First-principles data

K3AgBr4 [Pm-3m]; GGA-PBE (remark: doubtful: the cell and its end members may not have kept one structure); energy of mixing from AgBr and KBr in the Fm-3m structure: 58.02 meV/atom
rock salt AgCl [Fm$\bar{3}$m]; GFN1-xTB (tight binding); shear modulus (Hill average): 8.93 GPa; Young's modulus (Hill average): 25.58 GPa; elastic constant C11: 105.2 GPa; elastic constant C12: 42.25 GPa; elastic constant C44: 2.41 GPa; Poisson's ratio (Hill average): 0.433; vs experimental value: shear modulus = 8.1 GPa (rocksalt), Young's modulus = 19.98 GPa (face centered cubic), C11 = 75.85 GPa (single crystal, 20 K, ultrasonic), C12 = 36.1 GPa (cubic, single crystal, 298 K), C44 = 6.25 GPa (single crystal, 293 K, ultrasonic), Poisson's ratio = 0.41 (cerargyrite)
AgMo$_{3}$ [P4/mmm]; GGA-PBEsol; bulk modulus: 209 GPa
HgZn$_{2}$SeTe$_{2}$ [I$\bar{4}$m2]; PET-OMat-S+D3(BJ) (machine-learned potential); volume: 28.4 Å³/atom
NaNO$_{2}$ [Imm2], biaxially strained by +1% in the (010) plane; GGA-PBEsol; mean electron mass: 2.82 m_e
altaite (PbTe); GGA-PBEsol; lattice constant a: 6.435 Å; density: 8.346 g/cm³; mean distance to the nearest neighbour: 3.217 Å; mean distance from Pb to its 6 nearest neighbours: 3.217 Å; vs experimental value: a = 6.46 Å (cubic, 298 K), density = 8.16 g/cm³ (altaite, 293 K)
RbKCl$_{2}$ [P4/mmm]; GGA-PBEsol; bulk modulus: 18 GPa; vs experimental value: K0.5Rb0.5Cl (alloy, rock salt, Fm-3m): bulk modulus = 16.9 GPa (300 K, adiabatic, from single-crystal constants, resonance)
Ta [Im$\bar{3}$m]; rev-vdW-DF2; volume: 18.0 Å³/atom; vs experimental value: volume = 18.06 Å³/atom (diffraction)
PtTe [P-6m2]; GGA-PBE (remark: without LO-TO splitting); top optical phonon: 64 cm-1; vs experimental value: PtTe (R-3m): highest zone-centre phonon = 185.1 cm⁻¹ (film, Raman)
ZnTe [F-43m], at 1 GPa; GW (G0W0 from PBEsol); calculated smallest direct gap: 2.338 eV; vs experimental value: ZnTe (cubic, F-43m) at ambient pressure: band gap = 2.25 eV (300 K)
zinc blende CdTe [F$\bar{4}$3m], pressurized to 1.5 GPa; GGA-PBEsol (remark: without LO-TO splitting); top optical phonon: 150 cm-1; vs experimental value: CdTe (F-43m) at ambient pressure: highest zone-centre phonon = 141 cm⁻¹ (Raman scattering)
TiMoC [R3m]; GGA-PBEsol; volume: 12.4 Å³/atom